intermetallic Zr$_{2}$PtNi (space group Amm2), (010)-oriented surface, 10.1 Å film by DFT-PBEsol → work function φ 3.80 eV
GeSi$_{9}$Sn$_{2}$ (space group Cm) by WC (remark: doubtful: it includes the strain energy of another functional's geometry) → ΔH$_{mix}$ relative to GeSi$_{3}$ (R3m) and SnSi$_{3}$ (R3m) 0.028 meV atom⁻¹
2H-tungsten disulphide (space group P6$_{3}$/mmc), 2D sheet, 3 layers by DFT-PBEsol → EA 4.07 eV [observed: WS2 (R3m): electron affinity = 3.62 eV (film, 1 layer, inverse photoemission with UPS)]
FeB-type titanium monosilicide, (001)-oriented surface, 5.0 Å film by DFT-PBEsol → surface energy per unit area 2.64 J/m2
hafnium orthosilicate (space group Cmmm), (010)-oriented surface, 13.0 Å film by PW91 → valence band maximum below the vacuum level 7.27 eV
CuPt-ordered InAlP2 (space group R3m), (11-20) surface, 10.1 Å film by WC → calculated band gap E$_{g}$ 1.09 eV [observed: In0.5Al0.5P (zincblende random alloy, F-43m): smallest direct gap = 2.6 eV (film, low-temperature optical absorption)]
ordered W$_{0.5}$Mo$_{0.5}$Si$_{2}$ (space group C2/m), (110)-oriented surface, 8.9 Å film by DFT-PBE → density of states within about 0.2 eV of the Fermi energy 0.476 states/eV per atom
zinc telluride (space group P6$_{4}$22), (10$\bar{1}$0)-oriented surface, 13.5 Å film by HSE06@PBE → EA 3.83 eV [observed: ZnTe (F-43m): electron affinity = 3.53 eV]
ordered Mg$_{0.5}$Zn$_{0.5}$Cl$_{2}$ (space group P$\bar{4}$m2), Au$_{Mg}$ defect, 1 in 4 by DFT-PBEsol → total spin moment m$_{s}$ of the cell 1 Bohr magnetons, maximum spin magnetic moment on a single atom 0.416 Bohr magnetons
ordered Mg$_{0.5}$Zn$_{0.5}$Ge$_{2}$O$_{5}$ (space group Amm2) by PBE+D3(BJ) → CBM effective mass 0.26 m_0
MgAl$_{2}$N$_{2}$ (magnesium aluminum nitride) (space group R$\bar{3}$m), (11$\bar{2}$0)-oriented surface, 7.6 Å film by DFT-HSE06 → valence band maximum below the vacuum level 4.32 eV
Zr2SnPtS8 (space group C2/m) by PBE0@PBE → calculated minimum direct energy gap 2.422 eV
HfZrSe3S, sheet by DFT-PBE (remark: doubtful: it includes the strain energy of another functional's geometry) → heat of formation -1.40 eV per atom
Li$_{4}$SrN$_{2}$ (lithium strontium nitride) (space group I4$_{1}$/amd), (110)-oriented surface, 5.4 Å film by DFT-PBEsol → surface energy per unit area 1.18 J/m2
As$_{2}$GaIn$_{2}$Sb (space group P3m1), neutral V$_{In}$ defect (next to 3 As and 1 Sb), 24-atom cell by RPBE → density of states within about 0.4 eV of the Fermi energy 0.390 states/eV per atom
tetragonal tungsten disilicide, (001)-oriented surface, 15.6 Å film by DFT-PBE → density of states within about 0.2 eV of the Fermi energy 0.369 states/eV per atom